DFT results

orthorhombic CdHgPCl [No. 25], (010)-plane biaxial strain: +2.4%, cell clamped out of plane; HSE06@PBE; calculated direct gap E<sub>g</sub>,dir 1.867 eV
tetragonal ordered PbZr<sub>0.5</sub>Ti<sub>0.5</sub>O<sub>3</sub> [No. 123], at 2.5 GPa; GLLB-SC; calculated direct gap E<sub>g</sub>,dir 3.249 eV
trigonal ordered GaP<sub>0.5</sub>As<sub>0.5</sub> [No. 156], +4.5% equibiaxial strain in (0001); PBEsol; calculated direct gap E<sub>g</sub>,dir 0.312 eV [lab value: GaP0.5As0.5 (alloy, F-43m): smallest direct gap 2.04 eV (polycrystal, 1e+17 carriers per cm³, 300 K, electroreflectance)]
zinc blende InP [No. 216], -2.25% [110] uniaxial strain; HSE06@PBE; calculated direct gap E<sub>g</sub>,dir 1.256 eV [lab value: unstrained InP (cubic (-43m), F-43m): band gap 1.35 eV]
trigonal SrBi<sub>2</sub>O<sub>6</sub> [No. 162], -3% [0001] uniaxial strain; PBE; calculated direct gap E<sub>g</sub>,dir 1.454 eV
rhombohedral InPO<sub>3</sub> [No. 155]; HSEsol; calculated direct gap E<sub>g</sub>,dir 1.883 eV
pyrargyrite (Ag<sub>3</sub>SbS<sub>3</sub>); PBEsol; calculated direct gap E<sub>g</sub>,dir 0.966 eV
orthorhombic TaNbO<sub>5</sub> [No. 26], -2.25% equibiaxial strain in (001); r2SCAN; calculated direct gap E<sub>g</sub>,dir 3.283 eV
BaSrTi2O6 [Amm2], +2.4% biaxial strain in the (001) plane, other dimensions held; r2SCAN; calculated direct gap E<sub>g</sub>,dir 2.801 eV [lab value: BaSrTi2O6 (alloy, Pm-3m): smallest direct gap 3.96 eV (film, optical transmittance)]
H4ScNF4 [I4/mcm], at 4 GPa; HSE06; calculated direct gap E<sub>g</sub>,dir 8.355 eV
Ge3As4 [P-43m]; LDA (remark: doubtful: the gap is so narrow that the bands may be crossed or inverted); calculated direct gap E<sub>g</sub>,dir 0.276 eV
Mo2SeTe3 [P3m1], +1% uniaxial strain along [11-20]; rev-vdW-DF2; calculated direct gap E<sub>g</sub>,dir 0.813 eV
InGaP2 [P3m1], -1.5% biaxial strain in the (0001) plane; PBE0; calculated direct gap E<sub>g</sub>,dir 2.431 eV [lab value: unstrained Ga0.5In0.5P (alloy, F-43m): band gap 1.98 eV]
monoclinic YLuTa<sub>2</sub>O<sub>8</sub> [No. 5], +2.4% equibiaxial strain in (001); r2SCAN; calculated direct gap E<sub>g</sub>,dir 4.836 eV
orthorhombic ordered Mg<sub>0.5</sub>Cd<sub>0.5</sub>F<sub>2</sub> [No. 65], +3% equibiaxial strain in (010); GW (G0W0 from PBE); calculated direct gap E<sub>g</sub>,dir 7.577 eV
chalcopyrite MgSiP<sub>2</sub>, +1.5% equibiaxial strain in (001); HSE06@PBE; calculated direct gap E<sub>g</sub>,dir 1.897 eV [lab value: unstrained MgSiP2 (chalcopyrite, I-42d): band gap 2.34 eV (UV-vis-NIR transmittance)]